A (112)-oriented surface of HfCu₂O₄ (I4₁/a, No. 88) was studied in r2SCAN+U (remark: may be polar), where its surface energy equals 1.68 J/m².
La4Bi2O (I4/mmm) was studied in r2SCAN+rVV10, where its density equals 7.90 g/cm³, its energy above competing phases equals 82 meV/atom, its cohesive energy equals 5.16 eV/atom and its states at Fermi level equals 0.64 per eV per atom.
Nd2Al2B9 (I4/mmm) was studied in r2SCAN meta-GGA, where its volume equals 12.0 Å³ per atom.
CaCoB₂O₆ (R-3, No. 148) was studied in r2SCAN meta-GGA, where its energy of formation equals -2.28 eV per atom.
Mg2Sc2Sn2O9 (P-3c1) was studied in HSE06 hybrid DFT, where its theoretical least direct gap equals 4.81 eV, its density equals 5.03 g/cm³ and its energy above competing phases equals 50 meV/atom.
Ta₂Ni₁₂LiCsO₁₈ (C2/m, No. 12) was studied in r2SCAN+U, where its shear modulus equals 29 GPa and its Young's modulus equals 79 GPa.
Within r2SCAN meta-GGA, Zr₁₄N₁₉ (C2/m, No. 12) is found to have a volume of 13.7 Å³ per atom.
Within r2SCAN meta-GGA, B₆N₅ (P2₁/c, No. 14) is found to have an energy of formation of -1.09 eV per atom.
Within r2SCAN+rVV10, Sc₂GeS₄ (P2₁/m, No. 11) is found to have a shear modulus of 38 GPa and a Young's modulus of 86 GPa.
Within r2SCAN+rVV10, Rh5Bi8 (P-1) is found to have a shear modulus of 27 GPa and a Young's modulus of 72 GPa.
Al₂ReSi (P4₂/mnm, No. 136) was studied in HSE06 hybrid DFT, where its theoretical least direct gap equals 1.06 eV and its theoretical band gap with spin-orbit coupling equals 0.85 eV.
MoSi₆₂N (R3m, No. 160) was studied in r2SCAN meta-GGA, where its volume equals 19.8 Å³ per atom.
Within r2SCAN meta-GGA, ZnGa2GeN4 (P-42m) is found to have a theoretical least direct gap of 1.73 eV. Experiment gives ZnGa2GeN4 (alloy, P63mc) a band gap of 3.02 eV.
A (100)-oriented surface of potassium molybdate (C2/m, No. 12) was studied in r2SCAN+rVV10, where its surface energy equals 0.37 J/m².
Within HSE06 hybrid DFT, Al₃YGd₂Si₂O₁₀N₂ (I4₁/a, No. 88) is found to have a theoretical least direct gap of 4.61 eV and a theoretical band gap with spin-orbit coupling of 4.57 eV.
Within r2SCAN meta-GGA, NaCu3Hf2O6 (C2/m) is found to have an energy of formation of -2.29 eV per atom.